{"formula": "orthorhombic Sr2Si", "sg": "Pnma", "xc": "HSE", "theoretical minimum direct band gap [eV]": 0.82, "theoretical band-gap energy (incl. SOC) [eV]": 0.82, "calculated density [g/cm³]": 3.37, "formation energy with respect to competing phases [meV per atom]": -28}
{"formula": "monoclinic Be1 F1 O4 P1 Ra1", "sg": "Cc", "xc": "HSE", "theoretical minimum direct band gap [eV]": 7.98}
{"formula": "La5AgS8", "sg": "I-4", "xc": "r²SCANh", "theoretical minimum direct band gap [eV]": 2.89, "theoretical band-gap energy (incl. SOC) [eV]": 2.48, "calculated density [g/cm³]": 5.29, "formation energy with respect to competing phases [meV per atom]": 26}
{"formula": "LuRuO4", "sg": "P21/c", "xc": "HSE", "theoretical minimum direct band gap [eV]": 2.22}
{"formula": "cubic O1 S3 Zn4", "sg": "P-43m", "xc": "HSE", "theoretical minimum direct band gap [eV]": 2.29}
{"formula": "orthorhombic Ga1 In1 S3", "sg": "Cmc2_1", "xc": "HSE", "theoretical minimum direct band gap [eV]": 2.91, "theoretical band-gap energy (incl. SOC) [eV]": 2.76, "expt.": "Ga1 In1 S3 (P61): band gap = 2.73 eV (imaging spectroscopic ellipsometry)"}
{"formula": "wollastonite (calcium metasilicate)", "sg": "P-1", "xc": "HSE", "theoretical minimum direct band gap [eV]": 6.82}
{"formula": "orthorhombic Au2 Ba1 Se4 Si1", "sg": "I222", "xc": "r²SCANh", "theoretical minimum direct band gap [eV]": 1.94, "theoretical band-gap energy (incl. SOC) [eV]": 1.61, "calculated density [g/cm³]": 6.52, "formation energy with respect to competing phases [meV per atom]": 1}